{"formula": "Mn₄V₂GeSi", "sg": "#123", "case": "67% unlike-species pairs, P4/mmm ordering", "xc": "r2SCAN", "remark": "doubtful", "cell parameter a [angstrom]": 3.958, "c-axis length [angstrom]": 5.896, "theoretical density [g/cm³]": 7.591, "nearest-neighbor distance averaged over all atoms [angstrom]": 2.457}
{"formula": "Pt₃V", "sg": "#194", "case": "ferromagnetically ordered", "xc": "r2SCAN", "cell parameter a [angstrom]": 5.504, "c-axis length [angstrom]": 4.489, "theoretical density [g/cm³]": 17.94, "nearest-neighbor distance averaged over all atoms [angstrom]": 2.716}
{"formula": "MnK₂S₂", "sg": "#72", "case": "-0.75% axial strain in the [100] direction", "xc": "r2SCAN", "cell parameter a [angstrom]": 6.813, "unit cell dimension b [angstrom]": 12.71, "c-axis length [angstrom]": 6.284, "theoretical density [g/cm³]": 2.407, "nearest-neighbor distance averaged over all atoms [angstrom]": 2.733, "minimum first-shell distance around S [angstrom]": 2.439, "observed": "MnK2S2 (Ibam): a = 6.932, b = 12.636, c = 6.179 Å (diffraction, on the paper's own axes)"}
{"formula": "CrN", "sg": "P63/mmc", "xc": "r2SCAN", "cell parameter a [angstrom]": 2.687, "c-axis length [angstrom]": 10.27, "theoretical density [g/cm³]": 6.827, "nearest-neighbor distance averaged over all atoms [angstrom]": 2.009, "shortest Cr nearest-neighbor distance [angstrom]": 2.005, "observed": "CrN (fcc, Fm-3m): density = 6.14 g/cm³"}
{"formula": "Al₃GaP₄", "sg": "#25", "case": "-1.5% equibiaxial strain in (100)", "xc": "PBEsol", "cell parameter a [angstrom]": 3.905, "unit cell dimension b [angstrom]": 7.615, "c-axis length [angstrom]": 5.374, "theoretical density [g/cm³]": 2.853, "nearest-neighbor distance averaged over all atoms [angstrom]": 2.342, "minimum first-shell distance around Ga [angstrom]": 2.339}
{"formula": "CdPb₃Se₄", "sg": "#139", "xc": "r2SCAN", "cell parameter a [angstrom]": 6.101, "c-axis length [angstrom]": 12.02, "theoretical density [g/cm³]": 7.796, "nearest-neighbor distance averaged over all atoms [angstrom]": 2.933, "minimum first-shell distance around Pb [angstrom]": 3.004, "maximum first-shell Pb–neighbour separation r_max [angstrom]": 3.207}
{"formula": "CdSnTeSe", "sg": "#123", "case": "under 2 GPa", "xc": "r2SCAN", "cell parameter a [angstrom]": 4.264, "c-axis length [angstrom]": 5.868, "theoretical density [g/cm³]": 6.813, "nearest-neighbor distance averaged over all atoms [angstrom]": 2.934, "minimum first-shell distance around Cd [angstrom]": 2.934, "maximum first-shell Cd–neighbour separation r_max [angstrom]": 3.015}
{"formula": "Co₃Ir₃W₂", "sg": "#187", "xc": "PBEsol", "cell parameter a [angstrom]": 5.352, "c-axis length [angstrom]": 4.184, "theoretical density [g/cm³]": 17.93, "nearest-neighbor distance averaged over all atoms [angstrom]": 2.595, "minimum first-shell distance around Ir [angstrom]": 2.597, "maximum first-shell Ir–neighbour separation r_max [angstrom]": 2.748}